Simulation summary

Compound  Space group  Theory  Result  measured
orthorhombic potassium peroxide  Immm  hybrid DFT (HSE06)  theoretical least direct gap 4.13 eV  -
hexagonal CoLuGeH2  P-6m2  r²SCAN+rVV10  density 9.30 g/cm³; energy above competing phases 74 meV/atom; cohesive energy 4.16 eV/atom; states at Fermi level 0.37 per eV per atom  -
Pd4Al3Si  R3  DFT (r2SCAN)  magnetic moment 0.00 μB/atom  -
LuHTe  Pnma  r²SCAN+rVV10  theoretical band gap 0.66 eV  -
tetragonal VMg4O5  I4/mmm  DFT (r2SCAN)  density 4.01 g/cm³; energy above competing phases 15 meV/atom; cohesive energy 5.38 eV/atom  -
β-tin-type indium antimonide  -  r²SCAN+rVV10  formation energy -0.04 eV/atom  InSb (F-43m): formation enthalpy -30.5 kJ/mol, or -0.158 eV/atom
TlRaCl3  Pnma  hybrid DFT (HSE06)  theoretical band gap 5.09 eV  -
rhombohedral Au3Na2RbTe3  R-3c  DFT (r2SCAN)  formation energy -0.64 eV/atom  -
Co3MnO4  I-42m  r²SCAN+U  density 5.05 g/cm³; energy above competing phases 9 meV/atom  -
Ba2OS  R-3m  hybrid DFT (HSE06)  theoretical least direct gap 3.21 eV  -
LuThPt2  C2/m  DFT (r2SCAN)  magnetic moment 0.00 μB/atom  -
tetragonal CuY2O4  I4/mmm  DFT (r2SCAN)  formation energy -2.95 eV/atom  -